Calculated properties

compound, symmetry, case, measured, method, remark, result
C22H8NiO6S12, "P2_1/c, No. 14", pressurized to 3 GPa, -, LDA, -, hole mass (harmonic mean over directions) 1.187 m_e
AlKSe2, "I-42d, No. 122", pressurized to 4 GPa, -, HSE06, -, calculated smallest direct gap 3.816 eV
pyrite-type tin dioxide, -, shear strain of +1.12% between the [110] and [001] directions, -, rigid-ion Morse (force field), -, energy relative to the unstrained cell 0.530 meV/atom; shear stress 1.365 GPa
Pt3Sr2Sb4, "P-4m2, No. 115", -, -, r2SCAN, -, calculated band gap 0.00 eV
Bi4Sc2Ba3, "C2/m, No. 12", +0.75% biaxial strain parallel to (100), -, GW (G₀W₀@PBE), -, calculated smallest direct gap 1.129 eV
zinc-blende BeS, F-43m, -2% biaxial strain in the (001) plane, -, PBEsol+D3(BJ), -, mean electron mass 0.35 m_e
Cd4ZnSe5, "I-4, No. 82", -, -, TPSSh, -, calculated band gap 1.51 eV
HgS, P3m1, -, HgS (phase not stated): band gap = 2.0 eV (pigment vermilion), HSE06, -, calculated band gap 0.40 eV
Ni2TaAl, "P4/mmm, No. 123", -, -, PBEsol, -, volume 12.7 Å³/atom
AlGaIn2O6, "Cm, No. 8", -, -, r2SCAN, -, energy of formation -2.15 eV/atom
Zr3HfSTe7, "P3m1, No. 156", -, -, PBEsol, -, density of states within about 0.4 eV of the Fermi level 0.321 states/eV per atom
Ni4MnSc, "F-43m, No. 216", -, -, SevenNet-0 (machine-learned potential), -, shear modulus (Hill average) 47.14 GPa; Young's modulus (Hill average) 128.6 GPa; elastic constant C11 197.1 GPa; elastic constant C12 138.2 GPa; elastic constant C44 64.66 GPa; Poisson's ratio (Hill average) 0.364
C3H5N9, "P-1, No. 2", -1% biaxial strain parallel to (001), -, r2SCAN, -, hole mass (harmonic mean over directions) 5.471 m_e
SnGe7C2, "I-4m2, No. 119", -, -, MGGAC, -, calculated band gap 0.00 eV
YSc2AlN4, Cm, -, -, PET-OMat-S (machine-learned potential), -, lowest optical phonon at the zone centre (negative if imaginary) 166.6 cm⁻¹
ThK4Se4, "C2/m, No. 12", -, -, SevenNet-l3i5+D3(BJ) (machine-learned potential), without LO-TO splitting, top optical phonon 165 cm-1
ZnCr8Nb3, "P3m1, No. 156", -, -, HSE06, -, volume 13.2 Å³/atom
In2NAs, "R3m, No. 160", -, -, vdW-DF-cx, -, calculated band gap 0.00 eV
Cs2PtF6, Fm-3m, -, a = 9.055 Å (X-ray powder diffraction), PBEsol, -, density 5.295 g/cm³; mean distance to the nearest neighbour 2.226 Å; lattice constant a 8.968 Å; mean distance from the Pt site to its 6 nearest neighbours 1.953 Å
W3ReSe7Te, "P3m1, No. 156", -, -, HSE06+D3(BJ), -, density of states within about 0.4 eV of the Fermi level 0.145 states/eV per atom; shear modulus (Hill average) 53.76 GPa; Young's modulus (Hill average) 127.7 GPa; elastic constant C11 205.3 GPa; elastic constant C12 25.78 GPa; elastic constant C13 25.87 GPa
LaIn2, P6/mmm, -, -, r2SCAN, -, volume 28.3 Å³/atom
FeCoPtAu5, Pmm2, -, -, r2SCAN, -, density of states within about 0.2 eV of the Fermi level 0.490 states/eV per atom; spin polarisation near the Fermi level -50.49 %; largest spin moment on one atom 3.229 μB
TiSOCl6, "P-1, No. 2", -, -, PET-OMAD-S+D3(BJ) (machine-learned potential), -, volume 22.6 Å³/atom
CrScNa2Se4, "P2/m, No. 10", "spiral magnetic structure, 120° turn angle", -, HSE06, -, net moment 0.00 μB/atom
BaCa2CdSi2O8, P-3m1, on the lattice of BaCa2MgSi2O8, -, HSE06, -, calculated band gap 6.32 eV
NaGaBi, C2/m, -, -, HSE06, -, calculated band gap 0.00 eV
Pt2Mo2Se5Te3, "P3m1, No. 156", -, -, rVV10, -, energy of formation -0.20 eV/atom
HgCaKSb, "P-43m, No. 215", using the KBaHgSb cell parameters, -, HSE06, -, calculated smallest direct gap 1.389 eV
Mn2CaSb2, "P-3m1, No. 164", "+3% biaxial strain in (0001), no Poisson relaxation", -, r2SCAN, not the ground state, net moment 1.80 μB/atom
Mg2PbSnSe4, Pmm2, -, -, GAM, -, volume 27.1 Å³/atom
Al3Rh2Ru, "P-3m1, No. 164", -, -, PBEsol, -, energy of formation -0.99 eV/atom
BeZnSn2As4, I-42m, -, -, MACE-MPA-0 (machine-learned potential), -, energy of formation -0.18 eV/atom